First-principles data

stannite SnCdAg2S4 was studied in DFT-r2SCAN, where its volume equals 24.6 Å³ per atom. orthorhombic Sn3AgAu4 (Pmm2) (-2% uniaxial strain along [001]) was studied in optB88-vdW (remark: doubtful: it relaxed to a cell whose proportions differ from the given one's by over 8%), where its volume equals 23.2 Å³ per atom. Within DFT-PBEsol, trigonal ScLu2Li3Se6 (P-31m) is found to have a volume of 20.9 Å³ per atom. Within DFT-PBEsol, tetragonal MoKCs2BrF5 (I4mm) (-1.5% biaxial strain in the (001) plane) is found to have a volume of 23.3 Å³ per atom. Within DFT-PBEsol, tetragonal Zr2La2O5Te2 (I4/mmm) (at 3 GPa) is found to have a volume of 19.2 Å³ per atom. infinite-layer CuCaO2 was studied in PBEsol+D4, where its volume equals 11.3 Å³ per atom. FePtAl2 (P4/mmm) was studied in mBEEF, where its volume equals 12.5 Å³ per atom. Within SevenNet-0 (machine-learned potential), tetragonal Mo3WTa (I4mm) is found to have a volume of 16.4 Å³ per atom. Within DFT (LDA), trigonal Se (P3_121) (at 2 GPa) is found to have a volume of 21.8 Å³ per atom. Experimentally, Se (P3121) at ambient pressure has a volume of 27.26 Å³/atom (diffraction). Within r²SCAN+rVV10, tetragonal ZnPd3Mg2 (P4/mmm) is found to have a volume of 14.9 Å³ per atom. Within r²SCAN+SOC, rhombohedral Al4Ni (R-3m) is found to have a volume of 14.5 Å³ per atom. monoclinic Sn2Mg (C2/c) was studied in PET-MAD-S 1.6 (machine-learned potential) (remark: doubtful), where its volume equals 24.7 Å³ per atom.